DFT results

| compound | symmetry | case | method | computed band gap [eV] | expt. |
|---|---|---|---|---|---|
| molybdenum oxide (MoO3) | P63 | biaxially strained by -2.4% in the (10-10) plane | B1WC | 3.42 | unstrained MoO3 (orthorhombic layered, Pnma): band gap = 3.0 eV |
| ordered In0.25Ga0.75P0.5As0.5 | Amm2 | - | sX-LDA | 0.98 | - |
| ordered Ge0.625Si0.375 | Pm | +3.6% equibiaxial strain in (001), other strain components zero | vdW-DF2 | 0.00 | - |
| BaAuO2 | C2/m | - | HSE06 | 2.68 | - |
| TiGeO4 | I-4m2 | biaxially strained by -2% in the (001) plane | GLLB-SC | 4.69 | - |
| ordered Mg0.25Hg0.5Zn0.25Te | R3m | - | HSE06 | 0.90 | - |
| intermetallic CaAg2In | Fm-3m | - | r²SCAN+SOC | 0.00 | - |
| intermetallic SrMg2Sn2 | I4/mmm | - | HISS | 0.00 | - |
| intermetallic Ca2Pt2Ga | C2/m | - | HSE06 | 0.00 | - |
| cadmium aluminum nitride (CdAl3N) | Pm-3m | with the lattice vectors of CdSc3N | HISS | 0.00 | - |
| K2Ba2GaBO6 | Cm | - | GW (G0W0@r²SCAN) | 4.58 | - |
| zirconium tungsten titanium silicide (ZrWTi2Si4) | Pm | - | AM05 | 0.00 | - |